Calculated properties

Within PW91, rhombohedral ReK$_{2}$Cl$_{3}$Br$_{3}$ [R3m, #160] is found to have a net magnetization of 0.33 Bohr magnetons per atom.
cubic ZrHfSrEuO$_{6}$ [F-43m, #216] (pressurized to 6 GPa) was studied in r²SCAN, where its net magnetization equals 0.70 Bohr magnetons per atom.
Ce2SbO2 [I4/mmm] was studied in revPBE, where its net magnetization equals 0.20 Bohr magnetons per atom.
Within r²SCAN, NaCrN2 [I-42d] is found to have a net magnetization of 0.25 Bohr magnetons per atom.
rhombohedral NiLiO$_{2}$ [R-3m, #166] (pressurized to 10 GPa) was studied in r²SCAN, where its net magnetization equals 0.25 Bohr magnetons per atom.
Sb2TiAlO6 [Pmm2, #25] was studied in GGA-PBE, where its net magnetization equals 0.06 Bohr magnetons per atom.
AgCo [R-3m] was studied in GGA-PBEsol, where its net magnetization equals 0.86 Bohr magnetons per atom.
orthorhombic BiSnMn [Fmmm, #69] ((010) plane strained biaxially by -2.25%, remaining dimensions unchanged) was studied in r²SCAN, where its net magnetization equals 1.09 Bohr magnetons per atom.
Within WC, SrPbRu2O6 [I-42m] (-1% biaxial strain in the (110) plane) is found to have a net magnetization of 0.26 Bohr magnetons per atom.
Within rSCAN, cubic AlGa$_{2}$Mn [Fm-3m, #225] (remark: not the ground state) is found to have a net magnetization of 1.00 Bohr magnetons per atom.
tetragonal Ru$_{2}$Sr$_{3}$O$_{7}$ [I4/mmm, #139] was studied in LAK, where its net magnetization equals 0.34 Bohr magnetons per atom.
Within LAK, tetragonal PdMn [P4/mmm, #123] (remark: doubtful: it relaxed to a cell whose proportions differ from the given one's by over 8%) is found to have a net magnetization of 0.00 Bohr magnetons per atom.
When ReCrSr2O6 (Fm-3m) is measured, the saturation moment per atom is 0.129 μB (film, magnetometry). Within GGA-PBEsol, cubic double perovskite ReCrSr$_{2}$O$_{6}$ (remark: doubtful) is found to have a net magnetization of 0.10 Bohr magnetons per atom.
Within HSEsol, tetragonal AlRuBi$_{2}$O$_{6}$ [P4/mmm, #123] (pressurized to 8 GPa) is found to have a net magnetization of 0.12 Bohr magnetons per atom.
orthorhombic Ti$_{2}$VHfO$_{8}$ [Cmmm, #65] (+1.6% [100] uniaxial strain) was studied in vdW-DF-C09, where its net magnetization equals 0.08 Bohr magnetons per atom.
Within GGA-PBE, Fe6GaAs [P-6m2] (spins ferromagnetic) is found to have a net magnetization of 1.67 Bohr magnetons per atom.
Within PBE+U, cubic CuFCl [F-43m, #216] is found to have a net magnetization of 0.33 Bohr magnetons per atom.
Experimentally, CdVO3 (Pnma) has a net moment of 0.2 μB/atom (roughly, at 2 K, by SQUID magnetometry, on a polycrystal). Within SCAN, CdVO3 [P4mm] (on the lattice of PbVO3) is found to have a net magnetization of 0.19 Bohr magnetons per atom.
Fe2Ni [Fd-3m] was studied in WC, where its net magnetization equals 1.53 Bohr magnetons per atom.
Within SCAN, orthorhombic AlCoBi$_{2}$O$_{6}$ [Pmm2, #25] ((001) in-plane biaxial strain of -2.4%) (remark: not the ground state) is found to have a net magnetization of 0.40 Bohr magnetons per atom.
monoclinic V$_{2}$TiWO$_{8}$ [C2/m, #12] (+4.5% [100] uniaxial strain, lateral dimensions fixed) was studied in GGA-PBE, where its net magnetization equals 0.31 Bohr magnetons per atom.
rhombohedral Ni$_{3}$Co$_{6}$V$_{2}$Ti [R-3m, #166] was studied in GGA-PBE, where its net magnetization equals 0.29 Bohr magnetons per atom.
Within GGA-PBE, cubic Fe$_{2}$LaBaO$_{6}$ [Fm-3m, #225] (-3% [111] uniaxial strain) is found to have a net magnetization of 0.66 Bohr magnetons per atom.
orthorhombic VKOTe [Pmm2, #25] was studied in GGA-PBEsol, where its net magnetization equals 0.59 Bohr magnetons per atom.